We ran HSE06 on rhombohedral ZrSiC2 (11-20) (R3m) (9.9 Å film) and found that its computed VBM–CBM gap is 1.46 eV.
When a sheet of GeSb2STe3 (R3m) (1 layer) is calculated with LAK, the computed VBM–CBM gap is 0.59 eV.
When the (001) surface of CuAl4 (I4/m) (3.9 Å film) is calculated with PBE, the computed VBM–CBM gap is 0.00 eV.
We ran HSE06@PBE on rhombohedral ordered Mg0.5Hg0.5Te (R3m) and found that its computed VBM–CBM gap is 0.95 eV.
We ran HSE06@PBE on hexagonal Y2OTe2 (11-20) (P-6m2) (4.0 Å film) and found that its computed VBM–CBM gap is 1.68 eV.
We ran HSE06@PBE on rhombohedral ordered In0.5Al0.5Sb (11-20) (R3m) (9.0 Å film) and found that its computed VBM–CBM gap is 1.26 eV.
We ran LDA on 2H delafossite CoAgO2 (11-20) (4.3 Å film) and found that its computed VBM–CBM gap is 0.00 eV.
When the (11-20) surface of In3PAsSb (P3m1) (8.7 Å film) is calculated with HSE06, the computed VBM–CBM gap is 1.54 eV.
We ran PBE on the (10-11) surface of NaIn2 (P6/mmm) (11.1 Å film) and found that its computed VBM–CBM gap is 0.00 eV.
We ran r²SCAN on a thin film exposing the (100) face of LaSbTe (about 9 Å thick (on the ordered crystal's own axes), with P for the outermost Te) and found that its computed VBM–CBM gap is 0.00 eV.
We ran WC on the (100) surface of SrPd2As2 (P4/nmm) (9.0 Å film) and found that its computed VBM–CBM gap is 0.00 eV. When bulk SrPd2As2 (I4/mmm) is measured, the band gap is 0 eV (a metal, no gap).
We ran LDA on a two-dimensional crystal of 3R-MoSe2 (R3m) (3 layers) and found that its computed VBM–CBM gap is 0.86 eV. In the lab, MoSe2 (R3m) shows an optical gap of 1.54 eV (nanostructure, 1 layer, photoluminescence).